{"formula": "GaAl4P5", "sg": "I-4m2", "case": "(100) slab, 3.9 Å thin film", "xc": "BLYP+D3", "calculated direct band gap [eV]": 2.438}
{"formula": "InGaSSe", "sg": "P3m1", "case": "2D slab, number of layers: 1", "xc": "PBE+D3", "ionization potential [eV]": 5.8}
{"formula": "TiAl2", "sg": "Cmmm", "case": "(010) surface, 12.1 Å film", "xc": "DFT (LDA)", "electronic DOS in a window of about ±0.2 eV centered on the Fermi energy [states/eV per atom]": 0.461}
{"formula": "CdAs2", "sg": "I4122", "xc": "DFT-r2SCAN", "lattice parameter a [Å]": 8.052, "cell length c [Å]": 4.711, "measured": "a = 7.954, c = 4.678 Å (tetragonal, 300 K)"}
{"formula": "SiTeS", "sg": "I212121", "xc": "PW91", "longitudinal wave speed cL in a polycrystal [km s⁻¹]": 3.222, "transverse acoustic velocity vT in polycrystalline form [km s⁻¹]": 1.962, "Debye temperature derived from elastic moduli [K]": 209.1}
{"formula": "GaAl2", "sg": "C2/m", "case": "(001) slab, 4.7 Å thin film", "xc": "PET-OMAD-S (machine-learned potential)", "surface energy [J m⁻²]": 0.7}
{"formula": "CoCu", "sg": "P2/m", "case": "(001) surface, 12.1 Å film", "xc": "DFT-PBE", "net magnetization [μ_B/atom]": 0.8}
{"formula": "CdZnSe2", "sg": "P3m1", "xc": "HSE06@PBE", "calculated direct band gap [eV]": 1.754, "measured": "CdZnSe2 (alloy, F-43m): band gap 2.1 eV (experimental value quoted from Adachi's 2009 compilation)"}
{"formula": "In3Ga2As5", "sg": "Cm", "case": "(11-20) surface, 4.2 Å film", "xc": "DFT-PBEsol", "EA [eV]": 3.7}
{"formula": "Sn3PtSe8", "sg": "C2/m", "case": "2D slab, number of layers: 1", "xc": "rev-vdW-DF2", "average nearest-neighbor distance [Å]": 2.609, "thickness between the outermost atoms [Å]": 3.267, "lattice parameter a [Å]": 6.587, "length of lattice vector b [Å]": 7.618}
{"formula": "Fe2Sc3InS8", "sg": "R-3m", "xc": "DFT-PBE", "net magnetization [μ_B/atom]": 0.6}
{"formula": "CdAl2SnSb4", "sg": "Cm", "case": "(010) slab, 11.2 Å thin film", "xc": "DFT-PBEsol", "average nearest-neighbor distance [Å]": 2.692, "film thickness measured between the outermost atomic centers [Å]": 9.898, "minimum interatomic distance [Å]": 2.631}
{"formula": "fluorite-type BaF2", "case": "neutral F vacancy, supercell of 24 atoms", "xc": "PBEsol+D3", "calculated largest gap near EF [eV]": 5.443, "calculated HOMO-LUMO gap [eV]": 0.000, "measured": "undoped BaF2 (Fm-3m): band gap 10.5 eV"}
{"formula": "NbSiAs", "sg": "P4/nmm", "xc": "PW91", "electronic DOS in a window of about ±0.4 eV centered on the Fermi energy [states/eV per atom]": 0.233}
{"formula": "ScCu", "sg": "R-3m", "xc": "DFT-PBE", "V/N [A^3/atom]": 17, "measured": "ScCu (Pm-3m): volume 17.26 Å³/atom (diffraction)"}
{"formula": "RbAuSe", "sg": "Cmcm", "case": "neutral Au-on-Se antisite, under +1.6% of biaxial strain in the (100) plane, 24-atom cell", "xc": "DFT-PBEsol", "mean outward displacement of first-shell atoms from the defect site [Å]": -0.203, "maximum atomic displacement in the host lattice [Å]": 0.409}